Calculated properties

GW (G₀W₀@r2SCAN) run on TlVF₈ in Amm2, No. 38, +1% uniaxial strain along [001] finished: calculated smallest direct gap = 4.905 eV
SevenNet-0 (machine-learned potential) run on Ta₃Au₅ in P4/mmm, No. 123 finished: lowest optical phonon at the zone centre (negative if imaginary) = 43.85 cm⁻¹
SCAN+rVV10 run on KIn₃Sb₂Te₂ in P-4m2, No. 115 finished: volume = 38.9 Å³/atom
r2SCAN+D3(BJ) run on ZrS₂ in P6₃mc, No. 186, +1% biaxial strain in the (0001) plane finished: hole mass (harmonic mean over directions) = 0.872 m_e, energy relative to the unstrained cell = 2.219 meV/atom, mean in-plane stress, positive in tension = 1.597 GPa
PBEsol run on CrPtPdNi in P2/m, No. 10 (remark: not the ground state) finished: magnetic moment = 0.81 μB/atom
PET-OMAD-S+D3(BJ) (machine-learned potential) run on MgZn₅S₃Te₃ in P3m1, No. 156 finished: elastic constant C44 = 20.39 GPa, Poisson's ratio (Hill average) = 0.329, longitudinal speed of sound in a polycrystal = 4.360 km/s, transverse speed of sound in a polycrystal = 2.202 km/s, elastic Debye temperature = 257.4 K
MS1 run on NbSbO₅ in P4/nmm, No. 129 finished: formation energy = -1.95 eV/atom
PBEsol run on Cd8Mg2SeSTe8 in P1 finished: volume = 32.0 Å³/atom
LAK run on Ni₅Ag₄ in I4/mmm, No. 139 (remark: doubtful: it includes the strain energy of another functional's geometry) finished: formation energy = 0.35 eV/atom
PBEsol run on Pr2O2S in P-3m1, +1% biaxial strain in the (11-20) plane finished: density of states within about 0.2 eV of the Fermi level = 2.399 states/eV per atom, spin polarisation near the Fermi level = 100 %, largest spin moment on one atom = 1.854 μB, energy relative to the unstrained cell = -0.511 meV/atom, mean in-plane stress, positive in tension = 1.577 GPa
PBEsol run on AuPd₂AgSn₂ in P3m1, No. 156 finished: lowest optical phonon at the zone centre (negative if imaginary) = 49.29 cm⁻¹
vdW-DF3-opt2 run on TiMoTaC₃ in P3m1, No. 156, at 16 GPa finished: calculated band gap = 0.00 eV
GW (G₀W₀@r2SCAN) run on rock-salt YN in Fm-3m, -1.5% biaxial strain in the (111) plane, other dimensions held finished: calculated smallest direct gap = 1.128 eV [expt.: unstrained YN (Fm-3m): smallest direct gap = 1.45 eV (powder, optical absorption edge)]
PBEsol run on ordered Cd₀.₃₇₅Zn₀.₆₂₅Se₀.₅Te₀.₅ in R3m, No. 160 finished: formation energy = -0.46 eV/atom
ωB97X run on BaBi₂Al₂O₇ in R32, No. 155 finished: calculated band gap = 9.19 eV
sX-LDA run on ordered GaSbP₁.₂₅As₀.₇₅ in Pmm2, No. 25, on the lattice of Ga4Al4P5As3 finished: calculated band gap = 0.00 eV
PET-MAD-S 1.6 (machine-learned potential) run on Ga₁₃P₂ in R-3m, No. 166 finished: lowest optical phonon at the zone centre (negative if imaginary) = -61.33 cm⁻¹
PBEsol+SOC run on CoPd in Pmma, No. 51, +1.5% biaxial strain in the (001) plane finished: magnetic moment = 1.12 μB/atom [expt.: unstrained CoPd (alloy, Fm-3m): saturation moment per atom = 1.165 μB (magnetic induction)]
WC run on TiNb₉ in P4/mmm, No. 123 finished: density of states within about 0.2 eV of the Fermi level = 1.652 states/eV per atom
mBJ run on ordered SrZr₀.₇₅Hf₀.₂₅O₃ in P4/mmm, No. 123, at 2 GPa finished: hole mass (harmonic mean over directions) = 1.536 m_e
PBEsol run on Cr2ZrTiN4 in C2/m, spins parallel finished: lattice constant a = 9.515 Å, lattice constant b = 3.058 Å, lattice constant c = 5.310 Å, density = 6.543 g/cm³, mean distance to the nearest neighbour = 2.055 Å
LDA run on TlSbF₆ in R-3m, No. 166, started as R-3m finished: shear modulus (Hill average) = 11.17 GPa, Young's modulus (Hill average) = 30.41 GPa, elastic constant C11 = 65.79 GPa, elastic constant C12 = 30.53 GPa, elastic constant C13 = 17.47 GPa
PET-MAD-S 1.6 (machine-learned potential) run on LiAgSr₂Te₂F₂ in P-4m2, No. 115 finished: elastic constant C44 = 26.79 GPa, Poisson's ratio (Hill average) = 0.287, longitudinal speed of sound in a polycrystal = 3.849 km/s, transverse speed of sound in a polycrystal = 2.104 km/s, elastic Debye temperature = 247.4 K
PBEsol run on Ni₅Ag₃In₄ in P3m1, No. 156, +1.5% uniaxial strain along [11-20] (remark: doubtful) finished: energy relative to the unstrained cell = 0.036 meV/atom